cadmium diarsenide (CdAs₂) (space group No. 98) / PBEsol / V/N: 25 Å^3/atom
lanthanum orthotantalate (LaTaO₄) (space group No. 36), (100)-plane biaxial strain: +1.5% / PET-MAD-S 1.6 (machine-learned potential) / V/N: 14 Å^3/atom [experimental value: unstrained LaTaO4 (Cmc21): volume 13.61 Å³/atom (diffraction)]
magnesium bismuth oxide (MgBi₂O₆) (space group No. 136) / PET-OMat-S+D3(BJ) (machine-learned potential) / V/N: 13 Å^3/atom
Ag₂BrCl (space group No. 65) / AM05 / V/N: 29 Å^3/atom
scandium indium gallium nitride (ScIn₃GaN₅) (space group No. 160), (0001)-plane biaxial strain: -1.5% / PBEsol / V/N: 14 Å^3/atom
sodium silver titanium selenide (NaAg₃TiSe₄) (space group No. 215) / SCAN / V/N: 26 Å^3/atom
CsRbPb2STe2 (space group Cm) / r2SCAN / V/N: 43 Å^3/atom
YAl3 (space group R-3m) / PET-OMAD-S (machine-learned potential) / V/N: 19 Å^3/atom
intermetallic Ti₆PdIn (space group No. 200) / PET-OMAD-S (machine-learned potential) / V/N: 16 Å^3/atom
Hf2CN4 (space group P-3m1), +1% uniaxial strain along [0001] / LDA / V/N: 12 Å^3/atom
GaScSeTe2 (space group R-3m) / optPBE-vdW / V/N: 28 Å^3/atom
intermetallic Zr₂RuZn (space group No. 123) / PET-OMat-S (machine-learned potential) / V/N: 18 Å^3/atom
indium aluminum phosphide (InAl₄P₅) (space group No. 160), (0001)-plane biaxial strain: -0.5% / GFN1-xTB (tight binding) / V/N: 22 Å^3/atom
Ga₅As₄Sb (space group No. 160), pressurized to 6 GPa / r2SCAN / V/N: 22 Å^3/atom
HfSeH₂ (space group No. 166) / SCAN+rVV10 / V/N: 13 Å^3/atom
intermetallic Nb₃CuRh₂ (space group No. 12) / r2SCAN / V/N: 15 Å^3/atom
MgCd2S2Se (space group Imm2), at 3 GPa / PBEsol / V/N: 24 Å^3/atom
Mg2NiAg (space group Fm-3m) / PET-OMAD-S (machine-learned potential) / V/N: 16 Å^3/atom
cesium calcium phosphide (CsCaP) (space group No. 129), pressurized to 8 GPa / r2SCAN+D3(BJ)-ATM+SOC / V/N: 28 Å^3/atom
zirconium rhodium boride (Zr₂Rh₆B) (space group No. 225) / HSE06 / V/N: 14 Å^3/atom
intermetallic Co₃Ag₂Ni (space group No. 12) / PET-OMat-S (machine-learned potential) / V/N: 13 Å^3/atom
titanium rhodium germanide (TiRhGe) (space group No. 194) / PBEsol / V/N: 14 Å^3/atom
intermetallic SrIrZn₂ (space group No. 160), (0001)-plane biaxial strain: -1.5% / PBEsol / V/N: 21 Å^3/atom
intermetallic MoPt₂Au₂ (space group No. 164), under uniaxial strain of +2% in the [1-100] direction / HISS / V/N: 16 Å^3/atom